Task: estimate the DFT (r2SCAN) result for AlCsS$_2$ in C2/c, #15 (ε_[010] = -0.75%, uniaxial).
Answer: effective mass of electrons 0.34 m_0

Task: estimate the DFT (r2SCAN) result for zinc oxide ((10-10)-plane biaxial strain: +2.4%).
Answer: volume per atom 12.1 Å³ per atom
When unstrained ZnO (P63mc) is measured, the volume is 11.80 Å³/atom (diffraction).